Simulation summary

r2SCAN run on TaVMn2 (Fm-3m) finished: V/N = 12.9 A^3/atom
r2SCAN run on Mn2CoCuSb2 (P4/nmm) finished: V/N = 17.4 A^3/atom
r2SCAN run on Zr5TiO2 (Pmmm) finished: V/N = 17.1 A^3/atom
PBE run on ScNiSi3 (Cmmm) finished: V/N = 15.3 A^3/atom
r²SCAN0 run on K2TlScF6 (F-43m) finished: V/N = 18.0 A^3/atom
PBEsol run on LiAsSe2 (Cm) finished: V/N = 20.6 A^3/atom [expt.: LiAsSe2 (Cc): volume = 21.74 Å³/atom (100 K, diffraction)]
r²SCAN+U run on PbFe2F6 (Fddd) finished: V/N = 15.2 A^3/atom
r2SCAN run on RaNbF6 (R-3m) finished: V/N = 16.0 A^3/atom
r2SCAN run on Cs4Al3F13 (P4/mmm) finished: V/N = 15.9 A^3/atom
r2SCAN run on BaCdSnTe4 (I-4) finished: V/N = 39.4 A^3/atom
r2SCAN run on EuIr2As2 (I4/mmm) finished: V/N = 19.6 A^3/atom
r²SCAN+U run on Cr2O3F (Pc) finished: V/N = 9.8 A^3/atom
r²SCAN+rVV10 run on K3Na2Se4I (P63/mmc) finished: V/N = 32.4 A^3/atom
r2SCAN run on Y2UN3 (Immm) finished: V/N = 14.7 A^3/atom
r2SCAN run on TaWRe (P4mm) finished: V/N = 16.1 A^3/atom
r2SCAN run on Ba2MgF6 (Fm-3m) finished: V/N = 14.8 A^3/atom
r²SCAN+U run on KV3O6 (C2/c) finished: V/N = 14.2 A^3/atom
r2SCAN run on Na2Mn3S4 (C222) finished: V/N = 23.8 A^3/atom
PBE run on K2Pb2O3 (I213) finished: V/N = 23.0 A^3/atom [expt.: volume = 21.31 Å³/atom (diffraction)]
r²SCAN+rVV10 run on Cs2K3Zn5As5 (Amm2) finished: V/N = 27.8 A^3/atom
r2SCAN run on D022-Mn3Ga finished: V/N = 13.3 A^3/atom
r²SCAN+rVV10 run on Na2PbCl6 (P21/c) finished: V/N = 24.9 A^3/atom
rev-vdW-DF2 run on CsAs4O6F (P1) finished: V/N = 18.8 A^3/atom
PBE run on Eu4MnS5 (I4/m) finished: V/N = 23.5 A^3/atom
PBE run on Tl2SnF6 (P-3m1) finished: V/N = 18.4 A^3/atom
r2SCAN run on Fe3Zn (Fm-3m) finished: V/N = 12.2 A^3/atom
PBE run on LiAgMgS2 (Pbcn) finished: V/N = 21.9 A^3/atom
r²SCAN+U run on LiFeF4 (Cmc21) finished: V/N = 11.8 A^3/atom
PBE run on RbSnBi (Pnma) finished: V/N = 43.4 A^3/atom
r2SCAN run on K4Cu3MnF12 (P42/mmc) finished: V/N = 13.4 A^3/atom
PBE run on LaCrO3 (R-3) finished: V/N = 13.4 A^3/atom [expt.: LaCrO3 (Pnma): volume = 11.77 Å³/atom (diffraction)]
r2SCAN run on NaAcHg2 (Fm-3m), NM calculation finished: V/N = 28.8 A^3/atom